Computed values

Calculations on KRb5Ag2Br4 in C2/m, monoclinic with HSE06 yield a min. Rb–1NN distance of 3.448 Å and a longest Rb bond length in the first coordination shell of 3.656 Å.

Calculations on CsAuHgSe2 in Cmme, orthorhombic (fixed CsAuHgS2 cell) with r²SCAN yield a computed Eg^dir of 1.630 eV.

Calculations on demicheleite-(Br) (bismuth sulfide bromide) (+1.2% equibiaxial strain in (010)) with LDA yield an average electron effective mass of 0.36 m₀.

Calculations on manganese tetraboride in Immm, orthorhombic (120-degree spiral spin configuration) with PBEsol yield an electronic density of states near the Fermi level (within about 0.4 eV) of 0.180 states/eV per atom, a largest single-site spin moment (m_max) of 0.552 Bohr magnetons and an energy difference ΔE with respect to the FM-initialised solution of -6.001 meV per Mn atom.

With SG4, we obtain for Zn4Hg3Se3Te4 in R3m, rhombohedral a volume of 28 Å^3/atom.

Calculations on LaAuGa2Al4 in P4/mmm, tetragonal with LDA yield an electronic density of states near the Fermi level (within about 0.2 eV) of 0.250 states/eV per atom.

Calculations on TlSe-type thallium indium disulfide with PBEsol yield a computed Eg^dir of 0.650 eV. In experiments on TlInS2 (monoclinic layered, C2/c), the smallest direct gap is 2.28 eV (300 K, optical measurements).

Calculations on HgMg7S6Se2 in P3m1 with r²SCANh yield a volume of 24 Å^3/atom.